Simulation summary

We ran PBE+SOC on a sheet of LiGaTe2 (on the lattice of InGaTe2) (remark: doubtful) and found that its work function is 5.92 eV.
We ran DFT (PBE) on CaMnO3 [Pm-3m] (at 5 GPa) and found that its largest spin moment on one atom is 2.609 μB. In experiments on CaMnO3 (Pnma) at ambient pressure, the ordered moment is 2.6 μB (for Mn).
We ran PBE+D3(BJ) on rhombohedral In₂Sc₂Te₃ [R3̄m, #166] and found that its density of states within about 0.2 eV of the Fermi level is 0.963 states/eV per atom.
We ran MACE-MPA-0+D3(BJ) (machine-learned potential) on monoclinic GaInO₃ [Cm, #8] (remark: without LO-TO splitting) and found that its highest zone-center phonon frequency is 714 cm-1.
When a sheet of CuO (-1.2% uniaxial strain in its plane, at right angles to a shortest lattice vector) is calculated with DFT (PBEsol), the work function is 4.95 eV.
When wurtz-stannite SnCdLi₂S₄ (biaxially strained by +3% in the (010) plane) is calculated with mBJ, the mean electron effective mass is 0.40 m_e.
We ran PET-OMAD-S+D3(BJ) (machine-learned potential) on rhombohedral ordered In₀.₅Al₁.₅O₃ [R32, #155] (biaxially strained by -2% in the (0001) plane) and found that its volume is 9.2 Å³/atom.
We ran DFT (PBEsol) on Pb2MoWO8 [I-4] (-3% uniaxial strain along [110]) (remark: doubtful) and found that its hole mass (harmonic mean over directions) is 1.279 m_e.
We ran PBE+D3(BJ) on InB3N3As [Pmm2] (at 0.5 GPa) and found that its lattice constant a is 2.609 Å, its lattice constant b is 6.650 Å, its lattice constant c is 8.250 Å, its density is 3.065 g/cm³, its mean distance to the nearest neighbour is 1.554 Å and its shortest distance from In to its first shell of neighbours is 2.214 Å.
We ran PW91 on hexagonal CO₂ [P6₄22, #181] and found that its formation energy is -0.60 eV/atom.
We ran PET-OMAD-S (machine-learned potential) on orthorhombic Ru₃MoTa₂Si₃ [Amm2, #38] (remark: without LO-TO splitting) and found that its highest zone-center phonon frequency is 443 cm-1.
We ran vdW-DF on hexagonal ordered In₀.₅Ga₀.₅Te [P6̄m2, #187] and found that its calculated smallest direct gap is 0.360 eV.